DFT results

Task: estimate the r2SCAN+rVV10 result for BiIO6 in R3, #146.
Answer: ΔEf -0.39 eV per atom

Q: What does PBE give for RuLu2 in I4/mcm, #140 (spin polarisation off)?
A: The ρ_calc is 10.96 g/cm3, the cohesive energy is 5.42 eV per atom and the D(EF) is 0.54 per eV per atom.

Q: What does r2SCAN give for the (11-20) surface of CsZr2Te3 in P-6m2?
A: The work function is 2.80 eV.

Q: What does r2SCAN+rVV10 give for In2BeS4 in P21/m, #11?
A: The calculated band gap is 2.18 eV.

Q: What does a hybrid's calculation of manganese's light (HSE06 ΔSCF on r2SCAN+U's structure, scaled to measurement) give for Ba3NaSbO6 in R-3c, #167?
A: The ²E → ⁴A₂ transition energy of Mn⁴⁺ is 1.88 eV.

Q: What does r2SCAN+rVV10, averaged at 300 K give for LiTl2InCl6 in I4/m?
A: The direction-averaged hole mass is 2.37 m0.

Q: What does r2SCAN give for ReMo4P5 in Amm2, #38?
A: The ΔEf is -0.61 eV per atom.

Q: What does r2SCAN give for Si: the Si(001) surface with 3 Ge and 2 H added, and 1 Si removed, structure 663b38?
A: The energy relative to the initial configuration is 0.32 eV.

Task: estimate the r2SCAN+rVV10 result for AuZr2 in I4/mmm, #139.
Answer: magnetic moment 0.00 Bohr magnetons per atom

Q: What does r2SCAN+rVV10 give for Ti2La2Ge2H3 in I4/mmm, #139?
A: The ρ_calc is 5.93 g/cm3, the signed distance to the hull of all other phases (positive above) is -42 meV per atom, the cohesive energy is 4.55 eV per atom and the D(EF) is 0.33 per eV per atom.

Q: What does r2SCAN give for Cu8Pt in I4/mmm, #139?
A: The magnetic moment is 0.00 Bohr magnetons per atom.

Task: estimate the r2SCAN+rVV10 result for SnAuLa in P63mc, #186.
Answer: ΔEf -0.96 eV per atom

Task: estimate the HSE (33% exact exchange) defect energies in mass action result for SnS grown at 700 °C (anion share 1) with Na at a doping level of 10^20.4 cm⁻³.
Answer: log₁₀(p/cm⁻³) 20.40, common logarithm of the compensating charge per cubic centimetre 18.14, log10 of the solid solubility limit in atoms/cm³ 20.22 and dopant supersaturation 0.0873 eV

Q: What does PBEsol give for Pd6As2Te in P-62m, #189?
A: The ΔEf is -0.31 eV per atom.

Task: estimate the HSE (33% exact exchange) with Kumagai-Oba correction result for GaAs with 25% AlAs, doped with 10^18.6 cm⁻³ Be, grown at 850 °C with anion share 0.65 and 10^−1 bar of hydrogen, annealed at 400 °C.
Answer: acceptor ionization energy 0.0308 eV

Task: estimate the r2SCAN result for In3Ag2PdY3 in P-6m2, #187.
Answer: calculated band gap 0.00 eV